Simulation summary

At the r²SCAN+rVV10 level, AlBa₂SbTe₅ (Pnma) shows an average volume per atom of 36.2 Å3/atom.
At the r2SCAN meta-GGA level, As₂CdMg₂ (Ibca) shows an average volume per atom of 24.3 Å3/atom.
At the HSE06+D3 level, rock salt PbTe (Fm-3m) shows an average volume per atom of 32.6 Å3/atom. As measured, it has a volume of 29.18 Å³/atom (diffraction).
According to r2SCAN meta-GGA, Be₂HgTe₃ (Imm2) has an average volume per atom of 26.2 Å3/atom.
According to DFT (PBEsol), Cu₃Ga (I4/mmm) has an average volume per atom of 12.0 Å3/atom.
According to r2SCAN meta-GGA, PdPt₄S₅ (P4₂/mmc) has an average volume per atom of 18.7 Å3/atom.
At the r2SCAN meta-GGA level, Au₃Si₂ (R-3c) shows an average volume per atom of 18.4 Å3/atom.
At the r2SCAN meta-GGA level, AlC₂LiZr (P2/m) shows an average volume per atom of 11.3 Å3/atom.
At the r²SCANh level, As₆Mg₂SSi₃Zn₂ (P1) shows an average volume per atom of 22.2 Å3/atom.
At the r²SCAN+rVV10 level, Be₄GeTe₅ (P3m1) shows an average volume per atom of 23.6 Å3/atom.
According to HSE06+D3, As₂S₃ (Pnma) has an average volume per atom of 20.3 Å3/atom. As measured, As2S3 (P21/c) has a volume of 23.38 Å³/atom (diffraction).
According to r2SCAN meta-GGA, Ti3MnNi12H4 (P4/mmm) has an average volume per atom of 9.5 Å3/atom.
According to r2SCAN meta-GGA, B₂C₁₄Ca (Cmmm) has an average volume per atom of 11.6 Å3/atom.
According to r²SCAN+rVV10, AsB₂Bi (P-4m2) has an average volume per atom of 16.8 Å3/atom.
At the r2SCAN meta-GGA level, NaO₆RhSmTa (P2₁/m) shows an average volume per atom of 11.8 Å3/atom.
According to HSE06 hybrid DFT, Be₅Ge₂N₆ (P2₁2₁2) has an average volume per atom of 8.1 Å3/atom.